Calculated properties

compound; space group; case; functional; remark; result; observed
AgHS; Pmc21; -; DFT (LDA); -; V/N 16 Å^3/atom; -
Ag3Sn; P63/mmc; biaxial ε_∥ = -0.8%, (10-10) plane; DFT-r2SCAN; -; "length of lattice vector c 4.746 Å; crystal density 9.784 g cm⁻³; mean distance to the closest neighbouring atom 2.933 Å; minimum first-shell distance around Sn 2.965 Å; first-shell Sn bond distance (max.) 3.037 Å; out-of-plane strain normal to (10-10) 1.055 %"; unstrained Ag3Sn (Cu3Ti type (oP8), Pmmn): density = 9.93 g/cm³
ScRhInAl4; P4/mmm; -; PET-OMat-S (machine-learned potential); -; bulk modulus K 95 GPa; -
MgCuS2; P3m1; -; PET-MAD-S 1.6 (machine-learned potential); without LO-TO splitting; highest phonon wavenumber at q = 0 (without LO–TO splitting) 369 cm⁻¹; -
Cu2Ni; P-3m1; -; DFT-r2SCAN; -; "mean density of states in a window of roughly ±0.2 eV centred on E_F 0.564 states/eV per atom; mean Fermi speed 5.012 10⁵ m/s"; -
KNaCeCl6; Cm; -; DFT-r2SCAN; -; computed band gap E_g 2.0 eV; -
Y2ZnPtO6; C2/m; -; MACE-MPA-0 (machine-learned potential); without LO-TO splitting; highest phonon wavenumber at q = 0 (without LO–TO splitting) 618 cm⁻¹; -
Zr4S6SeTe; P3m1; on the lattice of Pt4S6SeTe; DFT-HSE06; -; computed band gap E_g 0.0 eV; -
Co3Al2B2; Cmmm; -; DFT-r2SCAN; -; V/N 10 Å^3/atom; -
RbLiGeF6; P312; -; PET-MAD-S 1.6 (machine-learned potential); -; bulk modulus K 31 GPa; -
Mn4Fe2GaGe; Pmmm; -; DFT-r2SCAN; -; magnetic moment per atom 1.8 μB/atom; -
C18H16N2O4; P-1; at a pressure of 3 GPa; rVV10; -; computed lowest direct bandgap 2.403 eV; -
SC16 gallium monoarsenide; Pa-3; -; bond-order (force field); -; V/N 21 Å^3/atom; GaAs (F-43m): volume = 22.59 Å³/atom (diffraction)
BaNd2O4; Cmcm; -; DFT-PBEsol; -; V/N 17 Å^3/atom; -
GaAlSe2; P-6m2; -; rev-vdW-DF2; -; softest optical mode frequency at q = 0 (negative if unstable) 18.83 cm⁻¹; -
Mn2Pd3Ni; C2/m; uniaxial strain ε = -2.4% along [010]; PET-OMat-S (machine-learned potential); -; V/N 14 Å^3/atom; -